Simulation summary

## BN (P-6m2), sheet, 2 layers
HSE06@PBE results
calculated band gap: 5.71 eV
experiment: BN (P-6m2): optical gap 6.1 eV (film, 1 layer, 10 K, deep-UV reflectance and photoluminescence)

## PtNi<sub>6</sub>(100) (C2/m, monoclinic), 14.9 Å thin film
LDA results
calculated band gap: 0.00 eV

## Te<sub>11</sub>Se (C2, monoclinic)
PBEsol results
V/N: 31.1 A^3/atom

## Sb<sub>2</sub>Te<sub>3</sub>, two-dimensional structure
PBE results
a-axis lattice constant: 4.302 Å
cell parameter along the b axis: 10.78 Å
average distance from each atom to its closest neighbor: 2.926 Å
height difference Δz between the highest and lowest atoms: 6.489 Å
average distance from Te to its 3 nearest neighbors: 3.033 Å